[PBE] antifluorite Mg2Sn(111) surface, 3.9 Å film: calculated direct band gap = 0.785 eV [experiment: bulk Mg2Sn (Fm-3m): smallest direct gap 1.2 eV]
[PBE+D3(BJ)] CsKCl2 (space group P4/mmm): polycrystalline shear modulus in the Voigt-Reuss-Hill approximation = 11.07 GPa, Hill-averaged Young's modulus = 27.85 GPa, Poisson's ratio (Hill) = 0.258, longitudinal wave speed cL in a polycrystal = 3.275 km s⁻¹, S-wave velocity of the polycrystalline material = 1.871 km s⁻¹, θD from the mean sound velocity = 195.2 K
[PBEsol] BiVO4 (space group P4/nbm): average electron effective mass = 0.85 m_0
[PBE+D2] Mg3CdN2I2 (space group Cmm2): calculated E_gap = 1.00 eV
[PBEsol] Ba2Zr6BCl17 (space group I4/m): unit cell dimension a = 11.49 Å, c-axis lattice parameter = 9.866 Å [experiment: a = 11.473, c = 9.881 Å (diffraction)]
[PBEsol] La2NiPd3Zn3Ge3 (space group P3m1): cell volume per atom = 17.5 Å^3/atom
[r2SCAN] NbWMo (space group P3m1), (11-20) surface, 9.0 Å film: WF = 4.53 eV
[SevenNet-l3i5 (machine-learned potential)] SnGeO4(010) surface (space group Cmmm), 16.4 Å film: specific surface energy = 0.96 J/m2